Simulation summary

As measured, RbBr (Fm-3m) has a highest zone-centre phonon of 88 cm⁻¹ (film, far-infrared transmission). rock-salt rubidium bromide ((001) biaxial strain, ε = +1%) was studied in GGA-PBEsol (remark: without LO-TO splitting), where its highest-frequency Γ mode without LO–TO splitting equals 88 cm-1.
Within GGA-PBEsol, Hf2SiN4 (Fd-3m) is found to have an aggregate compressional wave velocity V_P of 6.978 km/s, a polycrystalline shear wave velocity of 4.003 km/s and a Debye temperature from elastic wave velocities of 588.4 K.
bcc metallic lead was studied in r²SCAN (remark: doubtful: the cell is unstable against strain in DFT), where its elastic modulus C11 equals 28.36 GPa, its elastic modulus C12 equals 52.15 GPa and its elastic modulus C44 equals 16.72 GPa.
carbon (R-3m) ((0001) biaxial strain, ε = -1%) was studied in rev-vdW-DF2, where its strain along the (0001) plane normal equals -0.251 %.
In4GaAl3N8 (Cm) was studied in GGA-PBE, where its harmonic mean of the directional hole effective masses equals 0.388 mₑ.
Within AM05, ZrSiC2 (R3m) is found to have a harmonic mean of the directional hole effective masses of 0.787 mₑ.
SnZnO2 (C2/m) was studied in MACE-MPA-0 (machine-learned potential), where its volume equals 14 Å³ per atom.
Within GGA-PBE, SnAlAsSe (P4/mmm) is found to have a Debye temperature from elastic wave velocities of 301.8 K.
Experiment gives unstrained LaTiO3 (Pnma) a volume of 12.52 Å³/atom (diffraction). GdFeO3-type lanthanum titanium trioxide ((001) biaxial strain, ε = -0.75%) was studied in GGA-PBEsol, where its volume equals 12 Å³ per atom.
Within GGA-PBE, Zr4CdGeC2 (P-6m2) is found to have an enthalpy of formation of -0.7 eV/atom.
A 2D sheet of MoReS4 (uniaxial strain ε_xx = +1%, x ∥ shortest lattice vector) was studied in GGA-PBEsol, where its DOS near E_F (about ±0.2 eV) equals 0.528 states/eV per atom, its strain energy equals 0.955 meV atom⁻¹ and its in-plane uniaxial stress (+ tensile, − compressive) equals 0.958 N/m.
Within rev-vdW-DF2, ruthenium(VIII) oxide (C2/c) (+1.6% strain along [001], no Poisson relaxation) is found to have a strain energy of -0.096 meV atom⁻¹ and a uniaxial stress (+ tensile, − compressive) of 0.325 GPa.
Experimentally, CdGa2Se4 (I-4) has a volume of 25.28 Å³/atom (diffraction). CdGa2Se4 (C2) was studied in GGA-PBE, where its volume equals 27 Å³ per atom.
IrOS (P3m1) was studied in r²SCAN, where its DOS near E_F (about ±0.2 eV) equals 0.915 states/eV per atom and its Fermi-surface average of v_F equals 2.202 10⁵ m/s.
Ti2Mo3Ni (Cm) (pressure: 1.5 GPa) was studied in LDA, where its DOS near E_F (about ±0.2 eV) equals 1.142 states/eV per atom.
CaMgBiF (P4/nmm) was studied in optB88-vdW, where its harmonic mean of the directional hole effective masses equals 0.384 mₑ.
Within PBE+D3(BJ), AlBNP (P-6m2) (at the lattice parameters of AlBNAs) is found to have an avg. NN distance r_NN of 1.878 Å and an average distance from the P site to its 3 nearest neighbors of 1.878 Å.
Within EAM (force field), Zr3Ag (Pm-3m) ((001) biaxial strain, ε = -1.5%) is found to have a lowest zone-centre optic mode frequency (negative when imaginary) of 116.5 cm-1.
Cd3STe2 (I-4m2) (+2% biaxial strain in the (100) plane) was studied in PW91, where its strain energy equals 5.392 meV atom⁻¹ and its mean biaxial stress (tension positive) equals 1.312 GPa.
In experiments on unstrained Zn2NCl (Pna21), the band gap is 3.21 eV. Within r2SCAN+rVV10, Zn2NCl (R3m) ((0001) biaxial strain, ε = +1%) is found to have a calculated bandgap energy of 0.3 eV.
Experimentally, ScNbO4 (P2/c) has an optical gap of 4.8 eV (from a fit with excitons, not a Tauc plot, at room temperature, by diffuse reflectance, on a powder). scandium orthoniobate (P-4m2) was studied in PBEsol0, where its calculated minimum direct band gap equals 4.248 eV.
NaFeHf2O6 (Amm2) was studied in CHGNet 0.3.0 (machine-learned potential) (remark: not the ground state), where its bulk modulus K equals 133 GPa.
Within GGA-PBEsol, nickel monosilicide (Pmmn) (+2.4% strain along [010], no Poisson relaxation) is found to have a lowest zone-centre optic mode frequency (negative when imaginary) of 170.3 cm-1.
A 2D sheet of molybdenum(IV) telluride was studied in LDA, where its E_vac − E_VBM equals 5.1 eV.